Simulation summary

Task: estimate the HSE06+BSE result for Hf2SnS4Se2 [P3m1].
Answer: binding energy E_b of the lowest-energy direct exciton 0.250 eV

Task: estimate the MACE-MPA-0 (machine-learned potential) result for Ba3SSe2 [P-3m1, trigonal] ((11-20) plane strained biaxially by +1%).
Answer: strain energy 1.770 meV atom⁻¹ and ⟨σ_∥⟩ (tension positive) 0.777 GPa

Task: estimate the mBEEF result for Ti2Pt8Zn3InGa2 [I4/mmm] (remark: doubtful: it includes the strain energy of another functional's geometry).
Answer: formation energy per atom -0.72 eV atom⁻¹

Task: estimate the SCAN result for SrPtMnGe2 [I-4m2, tetragonal] (remark: doubtful: it includes the strain energy of another functional's geometry).
Answer: formation energy per atom -0.76 eV atom⁻¹

Task: estimate the HISS result for TaCoRu [P63/mmc] (remark: without LO-TO splitting).
Answer: highest Γ-point phonon frequency 298 cm⁻¹

Task: estimate the PET-OMat-S (machine-learned potential) result for Ta5V2 [R-3m, rhombohedral].
Answer: wavenumber of the lowest-lying optical phonon at the Brillouin zone centre (negative if imaginary) 80.70 cm⁻¹

Q: What does HSE06 give for RbNaIrF6 [P312, trigonal] (remark: doubtful)?
A: The direction-averaged hole mass m_h (harmonic mean) is 9.228 m0.

Task: estimate the PBEsol result for Nb3Fe2Cu [P4/mmm].
Answer: calculated density 8.835 g cm⁻³, mean nearest-neighbour (NN) spacing 2.635 Å, a 3.058 Å, cell parameter along the c axis 9.123 Å and mean distance between the Nb site and its first-shell neighbors 2.784 Å

Task: estimate the mBEEF result for In8Sn3 [C2/m, monoclinic] (remark: doubtful: the k-mesh, or the interpolation on it, may be too coarse).
Answer: density of states within about 0.4 eV of the Fermi energy 0.416 states/eV per atom

Q: What does r2SCAN give for BaPb [P63/mmc, hexagonal]?
A: The theoretical band gap E_g is 0.00 eV.

Q: What does rev-vdW-DF2 give for C4H5BrAtN3 [P-1, triclinic]?
A: The theoretical smallest direct gap is 1.688 eV.

Q: What does r2SCAN give for Ti2SiWC4 [P3m1, trigonal]?
A: The density of states within about 0.4 eV of the Fermi energy is 0.311 states/eV per atom.

Q: What does PBEsol+DMFT give for Zr2CoNiSb2 [P-4m2, tetragonal] (constrained to the Zr2CoNiBi2 lattice)?
A: The theoretical band gap E_g is 0.00 eV.

Task: estimate the LDA result for ZnAl2HfN4 [I-42m, tetragonal].
Answer: C13 162.4 GPa, C33 276.6 GPa, C44 98.71 GPa, Hill-averaged Poisson ratio 0.329, polycrystalline longitudinal sound velocity 6.722 km s⁻¹ and isotropic aggregate V_S 3.392 km s⁻¹

Q: What does vdW-DF3-opt2 give for MgTaPtAu [I-4m2, tetragonal]?
A: The theoretical band gap E_g is 0.00 eV.

Q: What does PET-MAD-S 1.6 (machine-learned potential) give for SiGe4C3 [I-42m] (+4.5% biaxial strain in the (100) plane)?
A: The strain energy is 41.29 meV atom⁻¹ and the ⟨σ_∥⟩ (tension positive) is 9.885 GPa.

Task: estimate the MS-B86bl result for Ta3NbW2Pt2 [Pmm2] (remark: doubtful: it includes the strain energy of another functional's geometry).
Answer: formation energy per atom -0.32 eV atom⁻¹

Task: estimate the r2SCAN result for La3Y2LuO9 [P3m1, trigonal] (-2.25% equibiaxial strain in (10-10), other strain components zero).
Answer: mean nearest-neighbour (NN) spacing 2.299 Å and minimum first-shell distance around Y 2.221 Å

Q: What does BLYP give for Zn2N [P42/mnm]?
A: The formation energy per atom is 0.21 eV atom⁻¹.

Experiment gives UBi2 (P4/nmm) a volume of 29.33 Å³/atom (diffraction).
Q: What does r2SCAN give for UBi2 [Pnma]?
A: The cell volume per atom is 31.1 Å3/atom.

Task: estimate the PET-MAD-S 1.6 (machine-learned potential) result for LaAgBiF [P4/nmm, tetragonal].
Answer: formation energy per atom -1.84 eV atom⁻¹

Task: estimate the r2SCAN+rVV10 result for Sn3HfSSe7 [Cm, monoclinic].
Answer: bulk modulus K 32 GPa

Task: estimate the r2SCAN result for TiSiGe [Amm2].
Answer: cell volume per atom 15.1 Å3/atom

Task: estimate the r2SCAN result for Mg2HgCdTe4 [P3m1].
Answer: formation energy per atom -0.71 eV atom⁻¹

Task: estimate the LDA result for TiTaCo6 [Fm-3m, cubic].
Answer: theoretical band gap E_g 0.00 eV

Task: estimate the HSE06 result for ordered Ga0.5In0.5P0.75As0.25 [Cmm2, orthorhombic] (P1 atomic arrangement).
Answer: cell volume per atom 23.5 Å3/atom

Q: What does HSE06 give for BaLaBS4 [C2/m, monoclinic]?
A: The theoretical band gap E_g is 2.99 eV.

Q: What does PBEsol give for Ni3Ag5 [Cmmm] (no spin) (remark: doubtful)?
A: The density of states within about 0.4 eV of the Fermi energy is 1.315 states/eV per atom.

Q: What does mBEEF give for Sc2Cu2Al2InSn [Cmmm]?
A: The density of states within about 0.2 eV of the Fermi energy is 0.436 states/eV per atom.

As measured, unstrained Mn2CoGe (F-43m) has a saturation moment per atom of 0.7475 μB (polycrystal, 5 K, SQUID).
Q: What does PBEsol+SOC give for Mn2CoGe [P4/mmm] (+1.5% biaxial strain in the (001) plane)?
A: The net magnetization is 1.32 Bohr magnetons per atom.

Task: estimate the HSE06 result for Mg2La2Sb2O [I4/mmm].
Answer: theoretical band gap E_g 0.00 eV

Task: estimate the vdW-DF-cx result for ordered Cs2AgAs0.5Sb0.5 [Amm2, orthorhombic].
Answer: direction-averaged hole mass m_h (harmonic mean) 1.273 m0